DFT results

TaSi4CGe4 in Imm2
functional: r2SCAN
calculated density: 5.119 g cm⁻³
mean nearest-neighbour distance: 2.262 angstrom
a-axis length: 3.687 angstrom
b-axis lattice constant: 3.841 angstrom
c: 27.29 angstrom
⟨dNN⟩ (Ta site, 2-fold coordination): 2.080 angstrom

4H hexagonal Ag, +4.5% shear strain between [1-100] and [0001]
functional: PBE
DOS near EF (about ±0.2 eV): 0.274 states/eV per atom
Fermi velocity averaged over the Fermi surface: 13.15 10⁵ m/s
stress in shear: 1.028 GPa

TaZr2NbO8 in P-4m2, at 5 GPa
functional: PBEsol
remark: doubtful
DOS near EF (about ±0.4 eV): 0.523 states/eV per atom

ScLuTi2O6 in P-3m1, +0.8% biaxial strain in the (10-10) plane
functional: PBE
theoretical VBM–CBM gap: 0.0 eV

KGe3P3 in Pmc2_1, +2.4% biaxial strain in the (001) plane, other dimensions held
functional: BLYP+D3
theoretical min. direct gap: 1.240 eV

MgZn2S3 in Imm2
functional: mBJ
theoretical min. direct gap: 4.264 eV

MgSnSeTe in R3m
functional: PET-OMat-S (machine-learned potential)
cell volume per atom: 27 Å³/atom

Ga4SeS3 in P3m1, +1.5% biaxial strain in the (0001) plane
functional: PBE+D3(BJ)
hole effective mass (harmonic mean over directions): 0.327 m_0
strain energy: 3.454 meV/atom
average in-plane stress (σxx + σyy)/2 (tensile > 0): 1.790 GPa

Ta4Se5S3 in Cm
functional: rev-vdW-DF2
DOS near EF (about ±0.4 eV): 0.623 states/eV per atom

BaTaS3 in P63/mmc
functional: PET-OMat-S (machine-learned potential)
enthalpy of formation: -1.5 eV/atom

AgCuPdAl in F-43m
functional: LAK
cell volume per atom: 15 Å³/atom

hexagonal close-packed Ta
functional: PBEsol
DOS near EF (about ±0.2 eV): 1.229 states/eV per atom
Fermi velocity averaged over the Fermi surface: 5.185 10⁵ m/s
ΔE (vs. P42/mnm phase): 281.9 meV/atom

MnSnN2 in P3m1, +1.5% biaxial strain in the (0001) plane
functional: rev-vdW-DF2
out-of-plane strain ε⊥ for the (0001) orientation: -0.483 %

Ga2AlP3 in P3m1
functional: PBEsol
elastic modulus C33: 171.5 GPa
elastic modulus C44: 44.41 GPa

vacancy-ordered double perovskite Cs2MoCl6
functional: r2SCAN
DOS near EF (about ±0.2 eV): 0.737 states/eV per atom
spin polarization near the Fermi level: 100 %
largest single-site spin moment (m_max): 1.412 μB

AgCuAu in I4mm, at 16 GPa
functional: PET-OMat-S (machine-learned potential)
cell volume per atom: 14 Å³/atom

Mn2NiSi in F-43m, on the lattice of Mn2RuSi
functional: PBEsol
mean nearest-neighbour distance: 2.481 angstrom
⟨dNN⟩ (Ni site, 8-fold coordination): 2.481 angstrom

La3Ni3P7 in Amm2
functional: PBE
largest single-site spin moment (m_max): 0.000 μB

Sc3In2N5 in Immm
functional: mBJ
hole effective mass (harmonic mean over directions): 0.603 m_0

TiN, at 9 GPa
functional: PET-OMAD-S (machine-learned potential)
bulk elastic modulus: 294 GPa
measured: TiN (rock-salt, Fm-3m) at ambient pressure: bulk modulus 318 GPa

PbSi7C8 in P3m1
functional: PBEsol
lowest zone-center optical phonon frequency (negative if imaginary): 60.57 cm^-1

Li2MgTl in Fm-3m
functional: PET-MAD-S 1.6 (machine-learned potential)
cell volume per atom: 19 Å³/atom
measured: volume 19.68 Å³/atom (diffraction)

BaSrHgAs2 in P3m1
functional: PBEsol
remark: doubtful
DOS near EF (about ±0.2 eV): 0.106 states/eV per atom

Al3GaP4 in P-43m
functional: GFN1-xTB (tight binding)
bulk elastic modulus: 58 GPa

Al8P3As5 in R3m
functional: LDA
remark: doubtful: it includes the strain energy of another functional's geometry
enthalpy of formation: -0.5 eV/atom

MnNBr in P-6m2, on the lattice of ReNBr
functional: rVV10
DOS near EF (about ±0.2 eV): 0.793 states/eV per atom
spin polarization near the Fermi level: 24.66 %
largest single-site spin moment (m_max): 3.017 μB

LaPbAlTiO6 in P42/mmc
functional: SCAN
remark: doubtful: it includes the strain energy of another functional's geometry
enthalpy of formation: -3.1 eV/atom

WMo4 in R-3m
functional: PET-OMAD-S (machine-learned potential)
enthalpy of formation: 0.4 eV/atom

Be4I5Br3 in P1, -1.5% biaxial strain in the (001) plane
functional: HSE06@PBE
theoretical VBM–CBM gap: 5.3 eV

Sb2SeTe2, nanosheet, +1% biaxial strain in its plane
functional: PBEsol
remark: doubtful
theoretical min. direct gap: 0.990 eV

InGa5P5As in P3m1, -1% uniaxial strain along [0001]
functional: PBE
remark: doubtful
mean electronic dielectric constant ε∞: 11.39

MgZnSe2 in R3m
functional: PBE
CBM effective mass: 0.13 m_0